Simulation summary

Calculations on ZrV4N5 (R-3m) with MACE-MPA-0 (machine-learned potential) yield a polycrystalline shear modulus in the Voigt-Reuss-Hill approximation of 93.98 GPa, a polycrystalline Young's modulus (Hill) of 249.8 GPa, a C11 of 332.4 GPa, a C12 of 169.8 GPa, a C13 of 199.0 GPa and a C33 of 414.9 GPa.
With r²SCAN, we obtain for CaFeCoAs2 (I-4m2) a density of states within about 0.2 eV of the Fermi energy of 0.463 states/eV per atom.
Calculations on Al2Hf2O7 (C2/m) with MACE-MPA-0 (machine-learned potential) yield a formation enthalpy of -3.3 eV/atom.
With WC, we obtain for a sheet of WTe2 an ionization energy of 4.8 eV.
Calculations on Cr2GeO4F2 (Pnma) with r2SCAN+rVV10 (remark: not the ground state; doubtful: it includes the strain energy of another functional's geometry) yield a formation enthalpy of -2.5 eV/atom.
Calculations on In2AlGaO6 (Cm) with MACE-MPA-0 (machine-learned potential) (remark: without LO-TO splitting) yield an ω_max(Γ) of 723 cm^-1.
With GGA-PBE, we obtain for PbSi3Ge4 (Pmm2) (remark: doubtful: it includes the strain energy of another functional's geometry) a formation enthalpy of 0.1 eV/atom.
Calculations on Y2Fe17C3 (R-3m) with WC (remark: doubtful: it includes the strain energy of another functional's geometry) yield a formation enthalpy of -0.1 eV/atom.
Calculations on Hf2Ti2VN5 (C2/m) ((001) biaxial strain, ε∥ = +2%, ε⊥ = 0) with r²SCAN yield a ⟨dNN⟩ of 2.099 Å, a shortest Hf–X distance (X in the first shell) of 2.122 Å and a longest center-to-vertex distance in the Hf coordination polyhedron of 2.294 Å.
With r²SCAN, we obtain for L12 Fe3Pt (Pm-3m) (-2.4% (001) biaxial strain) a calculated band gap of 0.0 eV.
Experimentally, unstrained MoP (P-6m2) has a band gap of 0 eV (a metal, no gap). With LDA, we obtain for MoP (P-6m2) (-3% uniaxial strain along [11-20], other dimensions held) a calculated band gap of 0.0 eV.
As measured, Pt (Fm-3m) has a volume of 15.08 Å³/atom (diffraction). Calculations on face-centered cubic platinum with SCAN yield a cell volume per atom of 15 Å³/atom.
With LDA, we obtain for Ge2VBiS5 (P3m1) (at 6 GPa) a largest atomic spin magnetic moment of 2.319 Bohr magnetons.
Calculations on ZrPt3Si3Ge (Pm) with GGA-PBEsol yield an a of 5.655 Å, a unit-cell parameter b of 3.823 Å, a lattice parameter c of 5.938 Å, a mass density of 10.98 g/cm³, a ⟨dNN⟩ of 2.480 Å and a β (conventional cell) of 100.9 deg.
Calculations on TiWMoAl (F-43m) with EAM (force field) (remark: without LO-TO splitting) yield an ω_max(Γ) of 282 cm^-1.
With GGA-PBEsol, we obtain for ordered MgS0.8Te0.2 (R3m) a directional harmonic mean hole mass ⟨1/mh*⟩⁻¹ of 0.434 mₑ.
Calculations on InMnO3 (P63/mmc) (spin-polarized, FM) with LDA+U yield a calculated band gap of 0.0 eV.
In the lab, AuBr (I41/amd) shows a volume of 27.85 Å³/atom (diffraction). With AM05, we obtain for AuBr (gold(I) bromide) (I41/amd) a cell volume per atom of 30 Å³/atom.
Calculations on CdZn3SSe3 (R3m) (uniaxially strained by +2% along [1-100]) with LDA yield a directional harmonic mean hole mass ⟨1/mh*⟩⁻¹ of 0.237 mₑ, a strain energy Es of 1.975 meV per atom and an applied uniaxial stress (σ > 0 for tension) of 1.522 GPa.
Experiment gives unstrained NiSi (Pnma) a band gap of 0 eV (a metal, no gap). Calculations on NiSi (Pmmn) (-4.5% uniaxial strain along [001], other dimensions held) with r²SCAN yield a calculated band gap of 0.0 eV.
Calculations on Ba2SnTiO6 (P4mm) with revPBE (remark: doubtful: it includes the strain energy of another functional's geometry) yield a relative energy E_rel (reference: Pmm2 structure) of -9.45 meV per atom.
Calculations on antiperovskite Ca3SnO (Pm-3m) (+1.2% shear strain between [001] and [110]) with LDA yield a strain energy Es of 0.540 meV per atom and a shear stress τ of 0.694 GPa.
With PET-OMat-S (machine-learned potential), we obtain for TiMg (R-3m) a cell volume per atom of 19 Å³/atom.
With MACE-MPA-0 (machine-learned potential), we obtain for CeO (cerium monoxide) (R3m) (remark: not the ground state) a cell volume per atom of 20 Å³/atom.